ordered Sc0.8In0.2N in #166
functional: LDA
remark: doubtful: it includes the strain energy of another functional's geometry
formation energy: -1.83 eV/atom

sodium tantalum vanadium oxide (Na2TaVO6) in #146
functional: LDA
density: 5.757 g/cm³
mean distance to the nearest neighbour: 1.921 Å
lattice constant a: 5.319 Å
lattice constant c: 13.20 Å
mean distance from Na to its 3 nearest neighbours: 2.343 Å

NbW2 intermetallic in #139, (001) slab, 19.4 Å slab
functional: PBE
work function: 4.11 eV

CoNiAl2 intermetallic in #123, Au atom occupying a Ni lattice site, 25% Au-doped
functional: PBEsol
density of states within about 0.4 eV of the Fermi level: 0.494 states/eV per atom
spin polarisation near the Fermi level: 1.00 %
net spin moment of the cell: 2.303 μB
largest spin moment on one atom: 0.587 μB

BiSbTe3, neutral Bi-on-Sb antisite in a sheet, pure-element reservoirs, 20-atom supercell
functional: PBE+D3(BJ)
remark: doubtful: it includes the strain energy of another functional's geometry
formation energy: -0.29 eV

nickel boride (NiB) in #63
functional: PBEsol
formation energy: -0.29 eV/atom
lab value: formation enthalpy -46 kJ/mol, or -0.2384 eV/atom (quoted from thermochemical reference data)

AuIn4 intermetallic in #68, (110) slab, 5.6 Å slab
functional: PBEsol
surface energy: 0.56 J/m2

GeSiN2O in P21, (001) surface, 4.8 Å film
functional: WC
electron affinity: 3.90 eV

Al (111) surface, 7.0 Å slab
functional: PBEsol
remark: doubtful
density of states within about 0.2 eV of the Fermi level: 0.332 states/eV per atom

matlockite-type SrFI
functional: PET-MAD-S 1.6 (machine-learned potential)
remark: doubtful: it relaxed to a cell whose proportions differ from the given one's by over 8%
volume: 27.2 Å³/atom

NiTi2 intermetallic in #225, Ag atom occupying a Ni lattice site, 1 of 8 replaced
functional: PBEsol
lattice constant a: 5.817 Å
mean distance from the doped site to its 8 nearest neighbours: 2.676 Å
change in volume per atom: 2.604 %

Ru2O3 in C2/c, F substituting for O (site 2 of 2), 4.17% F
functional: PBE
density of states within about 0.4 eV of the Fermi level: 0.525 states/eV per atom